1. GaAl$_{2}$B$_{2}$Sb$_{5}$ (No. 160): r2SCAN meta-GGA mean atomic volume 24.7 Å3/atom
2. CuGaSeTe (No. 24): HSE06 hybrid DFT mean atomic volume 24.8 Å3/atom
3. SrIn$_{2}$P$_{2}$ (No. 166): r2SCAN meta-GGA mean atomic volume 26.5 Å3/atom [expt.: SrIn2P2 (P63/mmc): volume 25.86 Å³/atom (90 K, diffraction)]
4. SrCuSn (No. 194): HSE06 hybrid DFT mean atomic volume 27.7 Å3/atom
5. TiRu$_{5}$ (No. 38): HSE12s mean atomic volume 13.5 Å3/atom
6. Mg3ZnO4 (Pmm2), at 8 GPa: PET-OMat-S (machine-learned potential) mean atomic volume 10.9 Å3/atom
7. Sn6GeSi3 (R3m): HSE06 hybrid DFT mean atomic volume 29.0 Å3/atom
8. silver thioaluminate (AgAlS$_{2}$) (No. 156), ε$_{biax}$ = -1% in the (10-10) plane: DFT (PBEsol) mean atomic volume 17.7 Å3/atom [expt.: unstrained AgAlS2 (P3m1): volume 18.14 Å³/atom (diffraction)]
9. YSc$_{2}$InN$_{4}$ (No. 123), ε$_{biax}$ = +2% in the (001) plane: DFT-LDA mean atomic volume 12.5 Å3/atom
10. W2IrPt (Pmm2): DFT (PBEsol) mean atomic volume 14.9 Å3/atom
11. Ba$_{2}$IrNiO$_{6}$ (No. 225), ε$_{biax}$ = +3% in the (001) plane: r²SCAN+rVV10 mean atomic volume 13.3 Å3/atom
12. MgHgZn$_{3}$Se$_{5}$ (No. 160): HSE06 hybrid DFT mean atomic volume 25.0 Å3/atom
13. Ti4WCo3 (P4/mmm): DFT (PBEsol) mean atomic volume 13.4 Å3/atom
14. Cd$_{3}$PBrI$_{2}$ (No. 6): MS-PBEl mean atomic volume 37.5 Å3/atom
15. hafnium indium carbide MAX phase (No. 194): r2SCAN meta-GGA mean atomic volume 17.6 Å3/atom
16. NbW$_{2}$MoSi$_{8}$ (No. 65): optB86b-vdW mean atomic volume 13.9 Å3/atom